First-principles data

cotunnite (lead chloride), (110) slab, film thickness 5.4 Å | HSE06 | theoretical minimum direct band gap: 4.767 eV [observed: bulk PbCl2 (orthorhombic, Pnma): band gap = 4.88 eV (298 K)]
Ga2SeS [No. 10] | HISS | theoretical minimum direct band gap: 2.465 eV | hole effective mass mh* harmonically averaged over directions: 0.392 m_0
Pd2TeSe2S [P21], (100) surface, 6.1 Å film | HSE06 | theoretical minimum direct band gap: 1.560 eV
TaGaOCl4 [No. 5], nanosheet, 2 monolayers | rVV10 | theoretical minimum direct band gap: 2.324 eV
KAg2VO4(100) slab [No. 121], film thickness 11.6 Å | HSE06 | theoretical minimum direct band gap: 2.648 eV
Cs3GaF6 [R-3], (11-20) surface, 6.7 Å film | GGA-PBEsol | theoretical minimum direct band gap: 5.172 eV
Sb2STe2 [No. 10] | HSE06+D3 | theoretical minimum direct band gap: 0.614 eV
InSiS3 [No. 12], nanosheet, 1 monolayer | r2SCAN+D3(BJ) | theoretical minimum direct band gap: 1.954 eV
germanium selenide (GeSe) [No. 166], nanosheet, 2 monolayers | LDA (VWN) | theoretical minimum direct band gap: 0.983 eV [observed: GeSe (Pnma): smallest direct gap = 1.52 eV (nanostructure, 4 layers, diffuse reflectance)]
barite-type TlO4Cl(001) slab, film thickness 11.2 Å | HSEsol+SOC | theoretical minimum direct band gap: 5.888 eV
Cs2KRhCl6(110) slab [No. 225], film thickness 14.9 Å | HSE06 | theoretical minimum direct band gap: 3.113 eV
K4InBr5 [I4/m] | HSE06 | theoretical minimum direct band gap: 3.779 eV
Sr2TeBr2 [No. 166], nanosheet, 2 monolayers | HSEsol+SOC (remark: doubtful: the result may owe much to the strain of another method's geometry) | theoretical minimum direct band gap: 3.755 eV
Ga2AsSb(100) slab [No. 31], film thickness 8.3 Å | HSE06 | theoretical minimum direct band gap: 1.499 eV [observed: bulk GaAs0.5Sb0.5 (alloy, F-43m): band gap = 0.81 eV]
Pb4CdTe5 [C2/m], (100) surface, 7.7 Å film | HISS | theoretical minimum direct band gap: 1.146 eV
PbSnS2 [Pmmn], (100) surface, 8.2 Å film | HSE06 | theoretical minimum direct band gap: 1.667 eV
LaInOSe2 [P4/nmm] | HSE06 | theoretical minimum direct band gap: 1.951 eV
SnSSe [No. 15], nanosheet, 3 monolayers | HSE06+D3 | theoretical minimum direct band gap: 2.003 eV
potassium azide (KN3) [No. 166], (11-20) slab, film thickness 8.3 Å | r²SCAN | theoretical minimum direct band gap: 4.488 eV
matlockite-type BaFI(100) slab, film thickness 11.5 Å | HSE06 | theoretical minimum direct band gap: 4.507 eV
Sb6S4Te5 [Cm], sheet, 2 layers | rVV10 | theoretical minimum direct band gap: 0.461 eV
AgBi3O4Br2(110) slab [No. 38], film thickness 5.9 Å | r²SCAN | theoretical minimum direct band gap: 2.312 eV
tin selenide (SnSe) [No. 11] | HISS | theoretical minimum direct band gap: 1.258 eV | hole effective mass mh* harmonically averaged over directions: 0.138 m_0 [observed: SnSe (Pnma): smallest direct gap = 1.3 eV (bulk); SnSe (orthorhombic, Pnma): hole mass = 0.15 m_e (density-of-states)]
InAl3P4 [Cm] | HISS | theoretical minimum direct band gap: 2.883 eV
Cu2CdGeSSe3 [Cm] | r2SCAN+D3(BJ) | theoretical minimum direct band gap: 0.358 eV
Ba2Cu2O3, slab cut parallel to the (100) plane, about 13 Å thick, orientation given in the ordered crystal's axes, with strontium in place of the outermost barium | HISS | theoretical minimum direct band gap: 3.803 eV
Ba2V2O7 [C2/m], (110) surface, 18.5 Å film | HSE12s | theoretical minimum direct band gap: 5.321 eV [observed: bulk Ba2V2O7 (P-1): band gap = 3.09 eV (powder, UV-visible absorption edge)]
ZrS2, (001) film, about 13 Å thick | r²SCAN | theoretical minimum direct band gap: 0.740 eV
AgGaP2Se6 [No. 163], nanosheet, 1 monolayer | HSE06+D3 | theoretical minimum direct band gap: 2.032 eV [observed: bulk AgGaP2Se6 (α, orthorhombic, Pbca): band gap = 2.6 eV]
KLiCu2Br4(001) slab [No. 23], film thickness 12.5 Å | HSE06 | theoretical minimum direct band gap: 3.670 eV
MgZnO2 [Pmmn] | r²SCAN | theoretical minimum direct band gap: 3.609 eV [observed: MgZnO2 (alloy, P63mc): band gap = 4.5 eV (film)]
MgHg3Te4(11-20) slab [No. 160], film thickness 11.5 Å | GGA-PBEsol | theoretical minimum direct band gap: 0.719 eV